SrB6 (Pm-3m): theory against experiment

Band gap
- calculated, PBE0: 1.08 eV
- calculated, r2SCAN: 0.00 eV
- calculated, HISS, on the r2SCAN structure: 0.60 eV
- calculated, r2SCAN-L: 0.00 eV
- calculated, MS2: 0.00 eV
- calculated, vdW-DF-cx: 0.00 eV
- calculated, QSGW, on the HSE06 structure: 0.97 eV
- calculated, mTASK, on the r2SCAN structure: 0.33 eV
- calculated, r2SCANh: 0.45 eV
- calculated, PBEsol: 0.00 eV
- calculated, LDA: 0.00 eV
- calculated, PBE: 0.00 eV
- calculated, HSE06: 0.44 eV
- calculated, r2SCAN0: 1.13 eV
- measured: 1.15 eV (cubic hexaboride, single crystal, ARPES)
- measured: 1.0 eV (cubic hexaboride (CaB6 type), 20 K, ARPES)

Formation energy
- calculated, PBE+D3: -0.469 eV/atom
- calculated, rVV10: -0.48 eV/atom
- calculated, PBEsol: -0.447 eV/atom
- calculated, BLYP: -0.507 eV/atom
- calculated, LDA: -0.463 eV/atom
- calculated, revTPSS: -0.467 eV/atom
- calculated, B3LYP: -0.531 eV/atom
- calculated, r2SCAN: -0.527 eV/atom
- calculated, optB86b-vdW: -0.48 eV/atom
- calculated, RPBE: -0.445 eV/atom
- calculated, HSE06: -0.478 eV/atom
- calculated, optB88-vdW: -0.503 eV/atom
- calculated, PBE: -0.453 eV/atom
- calculated, PBE0: -0.484 eV/atom
- measured: -50.4 kcal/mol, or -0.312 eV/atom (formation enthalpy, 298 K)

Thermal expansion at 300 K
- calculated, PET-OMAD-S (machine-learned potential): 5.496 10⁻⁶/K
- calculated, PBEsol: 4.64 10⁻⁶/K
- measured: 6.7 10⁻⁶/K (CaB6 type, mean value)

Debye temperature
- calculated, r2SCAN: 883 K
- calculated, LDA: 872.2 K
- calculated, optB88-vdW: 856.5 K
- calculated, PET-MAD-S 1.6 (machine-learned potential): 832 K
- calculated, PBE: 851.4 K
- calculated, PBEsol: 854.2 K
- calculated, MACE-MPA-0 (machine-learned potential): 775.5 K
- calculated, r2SCAN+D3(BJ): 891.6 K
- calculated, PET-OMAD-S (machine-learned potential): 866.6 K
- calculated, HSE06: 878.6 K
- calculated, PET-OMat-S (machine-learned potential): 866.6 K
- measured: 889 K

Density
- calculated, PBE: 3.42 g/cm³
- calculated, r2SCAN: 3.44 g/cm³
- calculated, PBEsol: 3.478 g/cm³
- measured: 3.39 g/cm³

Lattice constant a
- calculated, vdW-DF3-opt2: 4.176 Å
- calculated, PBE0: 4.182 Å
- calculated, PBEsol: 4.175 Å
- calculated, optB86b-vdW: 4.187 Å
- calculated, optB88-vdW: 4.189 Å
- calculated, rVV10: 4.195 Å
- calculated, r2SCAN+rVV10: 4.183 Å
- calculated, PBE: 4.197 Å
- calculated, revPBE: 4.221 Å
- calculated, SCAN: 4.175 Å
- calculated, r2SCAN: 4.191 Å
- calculated, PBE+D3: 4.166 Å
- calculated, LDA: 4.135 Å
- calculated, HSE06: 4.182 Å
- measured: 4.198 Å (CaB6 type, 300 K, X-ray diffraction)
- measured: 4.198 Å (cubic)
- measured: 4.195 Å (CaB6 type)